Computed values

With r2SCAN+rVV10, we obtain for AgTa4S8 (Pm) a mean atomic volume of 19.6 Å3/atom.

Calculations on AgNi2F6 (P-1) with r2SCAN+U yield a mean atomic volume of 12.7 Å3/atom.

With r²SCAN, we obtain for RbNb3O8 (Pmmn) a mean atomic volume of 16.2 Å3/atom.

Calculations on CaSbAs (Cmcm) with r2SCAN+rVV10 yield a mean atomic volume of 25.5 Å3/atom.

With r²SCAN, we obtain for TiNb8 (I4/mmm) a mean atomic volume of 17.9 Å3/atom.

With r²SCAN, we obtain for ordered PtIn0.5Al0.5 (P63/mmc) a mean atomic volume of 17.2 Å3/atom.

Calculations on HfCoRh4Zn2 (P4/mmm) with r²SCAN yield a mean atomic volume of 14.1 Å3/atom.

With r²SCAN, we obtain for RbNa2PO4 (I-42m) a mean atomic volume of 14.5 Å3/atom.

Calculations on ordered K0.5Li0.5SbCl4 (P-1) with r2SCAN+rVV10 yield a mean atomic volume of 28.2 Å3/atom.

Calculations on K2CeEr2S6 (C2/m) with r2SCAN+rVV10 yield a mean atomic volume of 27.5 Å3/atom.

With r2SCAN+rVV10, we obtain for Na3NpGe2Se6 (C2/m) a mean atomic volume of 24.0 Å3/atom.

Calculations on MgIn2VF6 (Fm-3m) with r2SCAN+U yield a mean atomic volume of 14.1 Å3/atom.

With r²SCAN, we obtain for Yb6NpO12 (R-3) a mean atomic volume of 13.3 Å3/atom.

With r²SCAN, we obtain for Ti2Nb4C3Sb3 (C2/c) a mean atomic volume of 15.7 Å3/atom.

With r2SCAN+rVV10, we obtain for TaPt2Se3 (P21/m) a mean atomic volume of 21.5 Å3/atom.

Calculations on CrRh2Pt (P4/mmm) with r²SCAN yield a mean atomic volume of 14.0 Å3/atom.

With r2SCAN+U, we obtain for Rb2UBr5 (Pnma) a mean atomic volume of 35.3 Å3/atom.

Calculations on CoFe2Br8 (C2/m) with r2SCAN+U+rVV10 yield a mean atomic volume of 29.6 Å3/atom.

With r²SCAN, we obtain for NbMo (Imma) a mean atomic volume of 16.7 Å3/atom.

With r2SCAN+U, we obtain for SrCoO3 (P63/mmc) a mean atomic volume of 11.9 Å3/atom. Experiment gives SrCoO3 (Pm-3m) a volume of 11.23 Å³/atom (diffraction).

With r2SCAN+rVV10, we obtain for FeAuSb6 (C2/m) a mean atomic volume of 25.5 Å3/atom.

Calculations on Cs2CrIF6 (I4/mmm) with r2SCAN+U yield a mean atomic volume of 21.2 Å3/atom.

Calculations on Sr4AgAu3 (Pmm2) with r²SCAN yield a mean atomic volume of 29.9 Å3/atom.

Calculations on Ni6CuZn5 (Immm) with r²SCAN yield a mean atomic volume of 11.4 Å3/atom.

With r²SCAN, we obtain for Y2Al3Si4 (Cmce) a mean atomic volume of 18.2 Å3/atom.

With r²SCAN, we obtain for MgTi4S8 (R-3m) a mean atomic volume of 18.9 Å3/atom.

With r²SCAN, we obtain for BaAg2Zn4 (I4/mmm) a mean atomic volume of 19.3 Å3/atom.

Calculations on K2LiInF6 (Fm-3m) with r²SCAN yield a mean atomic volume of 13.8 Å3/atom.

With r²SCAN, we obtain for FeRu6Ga5 (Cmmm) a mean atomic volume of 13.4 Å3/atom.

Calculations on PbCu2TeO6 (P1) with r²SCAN yield a mean atomic volume of 13.3 Å3/atom.

With r2SCAN+rVV10, we obtain for Sr2GeTe4 (P21/m) a mean atomic volume of 34.8 Å3/atom.

Calculations on Ta3Mn8In (P3m1) with r²SCAN yield a mean atomic volume of 14.3 Å3/atom.